[SevenNet-l3i5 (machine-learned potential)] Ti6ZnGa (space group P4/mmm), neutral Ti vacancy (next to 2 Ga, 8 Ti and 2 Zn), 32-atom cell, from the pure elements: formation energy E_f = 1.40 eV
[r2SCAN] Sr2SnO4 (space group P42/ncm), Ta dopant on a Sn site, sublattice concentration 1/4: unit-cell parameter a = 5.800 Å, mean dopant-site bond length (CN = 6) = 2.008 Å
[HSE06] SrNb2O6 (space group Pbam): calculated energy gap = 4.12 eV [measured: SrNb2O6 (P21/c): band gap 4.18 eV (powder, UV-vis diffuse reflectance absorption edge)]
[PBEsol] VMoO5 (space group Cm), (010) facet, 3.7 Å slab: net magnetization = 0.14 μ_B/atom
[HSE06+BSE] K2Mg2CuAgSe4 (space group P-1): BSE refractive index at 589 nm = 2.495
[HSEsol] Ca4Zn3Cu3Al2 (space group Pm): density of electronic states g(E) within roughly 0.4 eV on either side of the Fermi level = 0.373 states/eV per atom
[r2SCAN] Sc3As2S (space group P-3m1), (10-10) facet, 9.8 Å slab: WF = 3.90 eV
[HSE12s] Ga2Al4N3As3 (space group P3m1), Si dopant on an As site (next to 1 Al and 3 Ga), sublattice concentration 1/9: density of electronic states g(E) within roughly 0.4 eV on either side of the Fermi level = 0.079 states/eV per atom